Calculated properties

According to rev-vdW-DF2, Ge₂Sn in I4/mmm has a volume of 21.8 Å³/atom.
At the rVV10 level, ordered Cd₁.₅Zn₀.₅SnO₃ in P4mm shows a volume of 16.6 Å³/atom.
According to r2SCAN+rVV10, HfMgSb₂ in R3̄m has a volume of 25.2 Å³/atom.
According to rev-vdW-DF2, CrSBr in Pmmn (no spin) has a volume of 18.5 Å³/atom.
According to PET-OMat-S (machine-learned potential), MoKCsF₆ in F4̄3m (+1.6% uniaxial strain along [111]) has a volume of 20.9 Å³/atom.
According to PBE, Na2YAuCl6 in Fm-3m has a volume of 30.2 Å³/atom.
At the TPSS level, hcp Ta in P6₃/mmc shows a volume of 18.4 Å³/atom. In the lab, Ta (P-421m) shows a volume of 18.44 Å³/atom (295 K, diffraction).
According to PBE, chalcopyrite MgSiN₂ in I4̄2d (+0.8% uniaxial strain along [001]) has a volume of 10.8 Å³/atom.
According to RPBE, RbCl in Pm3̄m has a volume of 36.2 Å³/atom. In experiments on RbCl (Fm-3m), the volume is 35.60 Å³/atom (diffraction).
According to WC, AlNiZr in P6̄2m has a volume of 15.7 Å³/atom.
According to PBE, In2PAs in Pm has a volume of 27.8 Å³/atom.
At the PBE level, NiPdSi in P3m1 shows a volume of 13.4 Å³/atom.
At the PBE level, MoNbN₂ in P3̄m1 (-0.8% biaxial strain in the (0001) plane) shows a volume of 10.3 Å³/atom.
At the PBE level, Ta₂O₅ in Pbam shows a volume of 17.9 Å³/atom. Experiment gives Ta2O5 (Pmmm) a volume of 12.73 Å³/atom (diffraction).
According to PBEsol, BiO2 in P42/mnm has a volume of 15.4 Å³/atom. As measured, BiO2 (P21/m) has a volume of 23.80 Å³/atom (298 K, diffraction).
According to r2SCAN, Ru₂ThGe₂ in I4/mmm has a volume of 18.2 Å³/atom.